First-principles data

We ran r²SCAN on Sr4Sb2O (I4mm) (+2% uniaxial strain along [001]) and found that its energy relative to the unstrained cell is 1.667 meV/atom and its uniaxial stress, positive in tension is 0.891 GPa.

When CdPbNa₂Cl₆ (R3) (+1% uniaxial strain along [1-100]) is calculated with evGW0@PBEsol, the computed smallest direct gap is 5.839 eV.

We ran AK13 on BiInBa (P3m1) and found that its computed band gap is 0.7 eV.

We ran r2SCAN+D3(BJ)-ATM on SrZnSeO5 (C2/c) (remark: without LO-TO splitting) and found that its top optical phonon is 747 cm-1.

When magnesium oxide (MgO) (P3m1) (on the lattice of ZnO) is calculated with GW (G₀W₀@HSE06), the computed band gap is 6.8 eV. Experiment gives unstrained MgO (NaCl type, Fm-3m) a band gap of 8.0 eV.

We ran AM05 on SrCaSb4 (P-1) (remark: doubtful: it includes the strain energy of another functional's geometry) and found that its energy of mixing from SrSb2 and CaSb2 in the P21/m structure is 10.30 meV/atom.

When In2N (P63mc) is calculated with PET-OMAD-S (machine-learned potential), the volume is 17 Å³/atom.

We ran rVV10 on SnZrSe₂Te₂ (C2/m) and found that its density of states within about 0.4 eV of the Fermi level is 0.264 states/eV per atom and its highest zone-centre vibration of the computed cell is 221.5 cm⁻¹.

When ordered Cd₀.₇₅Zn₀.₂₅O (P4̄3m) (-1% biaxial strain in the (110) plane) is calculated with HSE06, the computed band gap is 1.2 eV. Measurements on unstrained Cd0.75Zn0.25O (alloy, Fm-3m) find an optical gap of 2.8 eV.

We ran PET-OMat-S (machine-learned potential) on CdHg2ZnTe4 (P-4m2) (-2% biaxial strain in the (110) plane) (remark: without LO-TO splitting) and found that its top optical phonon is 165 cm-1.

When SnSrCl₆ (Fm3̄m) is calculated with HSE06, the volume is 38 Å³/atom.

We ran GGA-PBEsol on ZnInAsSe (R3m) (+1% biaxial strain in the (0001) plane) and found that its volume is 26 Å³/atom.

When Al₃NiNb₂ (R3̄m) is calculated with HSE06, the computed band gap is 0.0 eV.

When MoW₂NbC₄ (Cmm2) is calculated with r²SCAN, the lattice constant a is 5.684 Å, the lattice constant b is 5.886 Å, the lattice constant c is 5.103 Å, the density is 11.76 g/cm³ and the mean distance to the nearest neighbour is 2.194 Å.

When W4Nb3 (R3m) is calculated with GGA-PBEsol, the phonon-limited resistivity at 300 K is 5 μΩ cm.

We ran r²SCAN on Ga₅InP₃Sb₃ (P3m1) (on the lattice of InGa5P3As3) and found that its density of states within about 0.4 eV of the Fermi level is 0.114 states/eV per atom.